DFT results

| Crystal | Space group | System | expt. | Theory | Remark | Result |
|---|---|---|---|---|---|---|
| orthorhombic Mg2BiVO6 | Cmcm | substitutional S on the O site (4-fold site), 1-in-24 replacement | - | HSE06 | - | calculated widest gap near the Fermi level 4.176 eV; calculated gap between filled and empty levels 4.176 eV |
| SnSb2Te4 | R-3m | P substituting for Sb, 1 in 8 | - | PBEsol | - | calculated widest gap near the Fermi level 0.241 eV; calculated gap between filled and empty levels 0.241 eV |
| MgZnSiO4 | Pmc21 | neutral Zn-on-Mg antisite, 28-atom cell | - | DD-r2SCANH | - | calculated widest gap near the Fermi level 6.800 eV; calculated gap between filled and empty levels 6.800 eV |
| ZrSiO4 | I41/amd | - | band gap 6.5 eV (body-centred tetragonal, approximate experimental value) | HSE06 | - | calculated widest gap near the Fermi level 6.443 eV; calculated gap between filled and empty levels 6.443 eV |
| wurtzite ZnO | P63mc | - | band gap 3.28 eV (powder, 300 K, photoluminescence) | HLE16 | - | calculated widest gap near the Fermi level 3.039 eV; calculated gap between filled and empty levels 3.039 eV |
| monoclinic Zn3Ta2O8 | C2/c | substitutional Sb on the Zn site (site 2 of 2), 1-in-6 replacement | undoped Zn3Ta2O8 (C2/c): band gap 4.5 eV (powder, UV-Vis diffuse reflectance) | HSE06 | - | calculated widest gap near the Fermi level 2.180 eV; calculated gap between filled and empty levels 1.563 eV; net spin moment of the cell 1 μB; largest spin moment on one atom 0.158 μB |
| tetragonal Ca3Ga2O6 | I4/mmm | - | - | B3LYP | - | calculated widest gap near the Fermi level 3.451 eV; calculated gap between filled and empty levels 3.451 eV |
| AgCr4AlS8 | F-43m | neutral Ag interstitial, 28-atom cell | - | SCAN+rVV10 | not the ground state; doubtful: the moment doesn't fit the electron count, so bands are partly filled on this k-mesh | calculated widest gap near the Fermi level 0.733 eV; calculated gap between filled and empty levels 0.000 eV |